Simulation summary

compound & space group & case & method & remark & result & expt. \\
\hline
Ba₂Zn₇Cd & P4̄m2, tetragonal & -1% [110] uniaxial strain & GGA-PBEsol & - & mean atomic volume 22 A^3/atom & - \\
Co2Sb3 & R-3c & on the lattice of Mo2Sb3 & GGA-PBEsol & - & mean distance to the closest neighbouring atom 2.568 Å; avg. NN distance at the Co site (6 neighbors) 2.649 Å & - \\
Nb₃GaN & Cmcm, orthorhombic & biaxially strained by +1.6% in the (001) plane & r²SCAN & - & average DOS within approximately ±0.2 eV of the Fermi level 0.469 states/eV per atom; strain energy Es 8.399 meV per atom; mean biaxial stress (tension positive) 5.640 GPa & - \\
SrPb₃Ti₄O₁₂ & Amm2, orthorhombic & - & HSE12 & - & calculated band gap Eg 3.4 eV & - \\
Cs2LiYI6 & Fm-3m & +2% uniaxial strain along [110], other dimensions held & MS-PBEl & doubtful & harmonic average of the effective mass of holes over crystal directions 1.141 m_e & - \\
SrCa₃Po₄ & Pm3̄m, cubic & biaxially strained by +1.5% in the (110) plane & GGA-PBEsol & - & threshold energy for strong absorption (10 per micrometer) 2.298 eV; optical reflectance for 589 nm light 32.34 %; refractive index at 589 nm 3.613; k at 589 nm 0.285; refractive index at 193 nm 1.032; k at 193 nm 2.111 & - \\
Rh3Au & Cmmm & - & r²SCAN & - & heat of formation 0.2 eV atom⁻¹ & - \\
Al₅Sb₃Se₃ & Pmm2, orthorhombic & +1.6% [010] uniaxial strain & HSE06 & - & mean atomic volume 29 A^3/atom & - \\
Ti₂CdBr₄ & C2/m, monoclinic & - & r²SCAN+rVV10 & - & avg. NN distance at the Cd site (10 neighbors) 3.802 Å & - \\
La₂Ru₂GaSi & P4mm, tetragonal & - & HSE06 & - & calculated band gap Eg 0.0 eV & - \\
K₂LiScBr₆ & I4/m, tetragonal & - & LDA & - & mean atomic volume 27 A^3/atom & - \\
Co₂Ni₂Cu₃ & Imm2, orthorhombic & -1.5% [001] uniaxial strain & HSE06 & - & net magnetic moment μ 0.8 μB per atom & - \\
chalcopyrite CuGaS₂ & - & biaxially strained by -2.4% in the (110) plane & PET-OMAD-S (machine-learned potential) & - & strain energy Es 10.06 meV per atom; mean biaxial stress (tension positive) -3.731 GPa & - \\
Ba3NiNb2O9 & P-3m1 & -1.5% uniaxial strain along [11-20] & r²SCAN & doubtful & me* 1.23 m_e & - \\
AlBN₂ & R3m, rhombohedral & lattice fixed to that of GaBN₂ & r²SCAN & - & harmonic average of the effective mass of holes over crystal directions 0.626 m_e & - \\
orthorhombic antiperovskite Ba₃GeO & - & applied [001]–[100] shear of +2.4% & GW (G₀W₀@r²SCAN) & - & calculated minimum direct band gap 0.652 eV & Ba3GeO (Pnma): optical gap 0.58 eV (at an unstated temperature, by diffuse reflectance, on a polycrystal) \\
Ti8Ir & I4/mmm & at 8 GPa & r²SCAN & - & unit-cell edge length a 9.670 Å; lattice parameter c 3.003 Å; ρ 6.803 g/cm3; mean distance to the closest neighbouring atom 2.686 Å; smallest first-neighbour distance of titanium 2.667 Å; longest center-to-vertex distance in the Ti coordination polyhedron 3.277 Å & - \\
Sc₃Te₄ & I4̄3d, cubic & - & HSE06 & doubtful: it includes the strain energy of another functional's geometry & heat of formation -1.2 eV atom⁻¹ & - \\
AgZnNbO4 & I-4 & - & r²SCAN & - & me* 0.61 m_e & - \\
HfFe2B2 & I4/mmm & - & PBEsol+DMFT & - & highest long-lived on-site d-electron moment in the paramagnetic (PM) phase 0.777 μB; highest instantaneous on-site magnetic moment of the d electrons 1.881 μB; QP mass enhancement 1.940 & - \\
HfO₂ & Pbcn, orthorhombic & +1.5% [001] uniaxial strain & HSE06 & - & calculated minimum direct band gap 6.402 eV; strain energy Es 1.911 meV per atom; uniaxial stress σ (positive in tension) 3.602 GPa & unstrained HfO2 (phase not stated): smallest direct gap 5.9 eV \\
RhAl & P213 & on the lattice of PdAl & r²SCAN & - & Hill-averaged shear modulus GH 77.68 GPa; VRH-averaged elastic modulus E 199.9 GPa; c11 253.1 GPa; c12 107.5 GPa; c44 81.11 GPa; Poisson's ratio νH in the Hill approximation 0.286 & - \\
V₄TaIr₅ & P4/mmm, tetragonal & - & TM & - & average DOS within approximately ±0.2 eV of the Fermi level 1.049 states/eV per atom & - \\
MoRu2 & C2/m & +2% uniaxial strain along [100] & r²SCAN & - & longest center-to-vertex distance in the Ru coordination polyhedron 2.853 Å; mean transverse strain ε_trans -0.528 % & - \\